At the vdW-DF3-opt2 level, Ta2Nb7 (space group C2/m, No. 12) (ε_biax = -1% in the (100) plane) shows a calculated band gap of 0.00 eV. At the WC level, Rh3Mg2In (space group P-3m1, No. 164) shows a D(E) averaged from about 0.4 eV below to about 0.4 eV above EF of 0.521 states/eV per atom. According to r2SCAN meta-GGA, MnIr2Al3 (space group P4/mmm, No. 123) (remark: doubtful) has an E_form of -0.79 eV atom⁻¹. According to evGW0@PBEsol, BaMg2S3 (space group Immm, No. 71) has a calculated band gap of 3.44 eV. Measurements on unstrained BN (hexagonal layered (h-BN), P63/mmc) find a highest zone-centre phonon of 1365 cm⁻¹ (powder, Raman spectroscopy). At the DFT-LDA level, h-BN (space group P63/mmc, No. 194) (+1.5% uniaxial deformation along [1-100]) (remark: without LO-TO splitting) shows a highest optical phonon frequency at Γ of 1369 cm^-1. In experiments on In3AlP4 (alloy, P63mc), the band gap is 2.05 eV (nanostructure, 300 K, cathodoluminescence). According to revPBE0, In3AlP4 (space group Amm2, No. 38) has a calculated lowest direct bandgap of 2.651 eV. At the DFT (PBEsol) level, TaNi (space group P4/mmm, No. 123) shows a c13 of 181.2 GPa, a c33 of 316.0 GPa, a c44 of 113.0 GPa, a Hill-averaged Poisson ratio of 0.381, a polycrystalline longitudinal elastic wave velocity vl of 4.590 km s⁻¹ and a shear sound speed (polycrystalline) of 2.017 km s⁻¹. According to N12-SX, BaGeF4 (space group P4/mmm, No. 123) has a calculated lowest direct bandgap of 6.077 eV. According to MACE-MPA-0 (machine-learned potential), YZn2Ga2 (space group Fmmm, No. 69) has a cell volume per atom of 18.5 A^3/atom. At the rev-vdW-DF2+SOC level, TaCo (space group Pm-3m, No. 221) (remark: not the ground state) shows a net spin moment of 0.84 μB per atom. According to DFT (PBEsol), Cr3WSb8 (space group P422, No. 89) has a cell volume per atom of 19.9 A^3/atom. At the r2SCAN+D3(BJ) level, Hf4ZrS9Te (space group P3m1, No. 156) (+3% uniaxial deformation along [11-20]) shows a D(E) averaged from about 0.4 eV below to about 0.4 eV above EF of 0.184 states/eV per atom, a total energy per atom referenced to zero strain of 7.957 meV/atom and an axial stress under uniaxial loading (tensile positive) of 3.664 GPa. At the MS2 level, TiTaAlN (space group P-6m2, No. 187) shows a calculated band gap of 0.00 eV. According to DFT (PBEsol), CuAgGe4P6 (space group Cm, No. 8) has a polycrystalline longitudinal elastic wave velocity vl of 5.574 km s⁻¹, a shear sound speed (polycrystalline) of 3.080 km s⁻¹ and a ΘD (elastic) of 377.5 K. At the DFT (PBEsol) level, Pd2NiGa (space group P4/mmm, No. 123) (remark: without LO-TO splitting) shows a highest optical phonon frequency at Γ of 238 cm^-1. At the r2SCAN meta-GGA level, MgZrZn (space group P4/nmm, No. 129) (ε_biax = +2.4% in the (001) plane) (remark: without LO-TO splitting) shows a highest optical phonon frequency at Γ of 252 cm^-1. According to DFT (PBEsol), RhPtCu2Te8 (space group C2/m) has a polycrystalline longitudinal elastic wave velocity vl of 3.233 km s⁻¹, a shear sound speed (polycrystalline) of 1.816 km s⁻¹ and a ΘD (elastic) of 209.3 K. At the DFT (PBEsol) level, Cs2K2ZnSb2 (space group R-3m, No. 166) shows a c13 of 4.08 GPa, a c33 of 31.93 GPa, a c44 of 3.92 GPa, a Hill-averaged Poisson ratio of 0.277, a polycrystalline longitudinal elastic wave velocity vl of 2.421 km s⁻¹ and a shear sound speed (polycrystalline) of 1.345 km s⁻¹. At the HSE06 hybrid DFT level, NaRhS2 (space group R-3m, No. 166) shows a calculated lowest direct bandgap of 2.305 eV and a direction-averaged hole mass mh (harmonic mean) of 1.508 mₑ. According to r2SCAN+D3(BJ)-ATM, Y6C3Se2S (space group C2/m, No. 12) (ε_biax = +1% in the (001) plane) has a cell volume per atom of 19.9 A^3/atom. According to PET-OMat-S (machine-learned potential), CaMgLaAg (space group P4mm, No. 99) has a bulk modulus K of 33 GPa. As measured, Fe3Pt (Pm-3m) has a volume of 12.97 Å³/atom (diffraction). At the r2SCAN+rVV10 level, L12 Fe3Pt (space group Pm-3m, No. 221) shows a cell volume per atom of 13.0 A^3/atom. At the PET-OMat-S (machine-learned potential) level, Pb2SnSTeSe (space group C2, No. 5) shows a cell volume per atom of 30.3 A^3/atom. At the MACE-MPA-0 (machine-learned potential) level, AlB2-type ZrB2 ([11-20]–[1-100] shear strain: +6.75%) (remark: without LO-TO splitting) shows a highest optical phonon frequency at Γ of 804 cm^-1. According to DFT-LDA, ZrWAlC (space group P-3m1, No. 164) has a cell volume per atom of 14.7 A^3/atom. According to DFT (PBEsol), WMnAl (space group I4mm, No. 107) (lattice parameters set to CrMnAl values) has a lowest optical phonon frequency at Γ (imaginary shown as negative) of 273.2 cm^-1. According to HSE06 hybrid DFT, Mo4Ru3Al (space group P4/mmm, No. 123) (lattice parameters set to Ta4Ru3Al values) has a calculated band gap of 0.00 eV. At the r2SCAN meta-GGA level, β-WSi2 (ε_biax = -1% in the (10-10) plane) shows a lowest optical phonon frequency at Γ (imaginary shown as negative) of 163.6 cm^-1. According to r2SCAN meta-GGA, Ba3SrZnCd (space group Amm2, No. 38) has a Sr–neighbour distance averaged over the 9 closest atoms of 3.835 angstrom. According to BLYP, CaYPt2 (space group P4/mmm, No. 123) has a D(E) averaged from about 0.2 eV below to about 0.2 eV above EF of 0.432 states/eV per atom and a mean Fermi velocity ⟨vF⟩ of 6.800 10⁵ m/s. At the DFT (PBEsol) level, In8PAs7 (space group R3m, No. 160) shows a cell volume per atom of 27.8 A^3/atom. As measured, PtSb2 (Pa-3) has a volume of 22.28 Å³/atom (diffraction). At the SevenNet-l3i5 (machine-learned potential) level, PtSb2 (space group Fm-3m, No. 225) shows a cell volume per atom of 24.6 A^3/atom.